DFT results

## TlCrO3 (space group Pnma)
r2SCAN results
largest spin moment on one atom: 2.830 μB
experimental value: ordered moment 2.46 μB (for Cr, at 1.5 K, by neutron diffraction, on a polycrystal)

## Bi<sub>2</sub>FeAlO<sub>6</sub> (space group R3), shear strain of +4.5% between the [1-100] and [0001] directions
SCAN results
largest spin moment on one atom: 4.103 μB

## Cr<sub>3</sub>Ru<sub>3</sub>AsP<sub>2</sub> (space group Amm2)
PBE results
largest spin moment on one atom: 2.670 μB

## Cu2NiInF7 (space group Imma)
PBE+U results
largest spin moment on one atom: 1.840 μB

## Sb<sub>2</sub>Sr<sub>2</sub>CaFe<sub>2</sub>O<sub>8</sub> (space group I4/mmm)
r2SCAN+rVV10 results
largest spin moment on one atom: 2.772 μB

## manganese telluride (space group Cmcm)
r2SCAN results
remark: doubtful: it relaxed to a cell whose proportions differ from the given one's by over 8%
largest spin moment on one atom: 4.337 μB
experimental value: MnTe (NiAs type, P63/mmc): ordered moment 5 μB (for Mn)

## Ag<sub>2</sub>NiP<sub>2</sub>O<sub>7</sub> (space group C2/c)
PBE+U results
largest spin moment on one atom: 1.810 μB

## Fe2AsI, sheet, +1% uniaxial strain in its plane, at right angles to a shortest lattice vector
HSE06 results
largest spin moment on one atom: 3.225 μB

## manganese orthotellurate (space group R-3), -2.25% (11-20) biaxial strain
LDA+U results
remark: not the ground state
largest spin moment on one atom: 4.494 μB

## RuFeP<sub>6</sub>O<sub>18</sub> (space group P-1)
PBE+U results
largest spin moment on one atom: 4.390 μB

## spinel cobalt rhodite, -1% (001) biaxial strain
r2SCAN results
largest spin moment on one atom: 2.550 μB
energy relative to the unstrained cell: 1.958 meV/atom
mean in-plane stress, positive in tension: -2.565 GPa
experimental value: unstrained CoRh2O4 (cubic spinel, Fd-3m): ordered moment 3.11 μB (for Co, 4 K, neutron powder diffraction)

## MnNiF<sub>4</sub> (space group Cmmm), uniaxial strain ∥ [100]: -1.6%
PBE+U results
largest spin moment on one atom: 4.685 μB

## KCrH<sub>3</sub> (space group Pm-3m)
LDA results
largest spin moment on one atom: 3.971 μB

## Pb2MnZnO4 (space group P4/mmm)
PBE results
remark: not the ground state
largest spin moment on one atom: 3.466 μB

## cubic SrRuO3 (space group Pm-3m)
SCAN results
remark: doubtful
largest spin moment on one atom: 1.403 μB
experimental value: SrRuO3 (perovskite, Pnma): ordered moment 1.4 μB (for Ru, neutron diffraction)

## Cd<sub>2</sub>MnSiO<sub>6</sub> (space group Fm-3m)
LDA results
remark: not the ground state
largest spin moment on one atom: 2.462 μB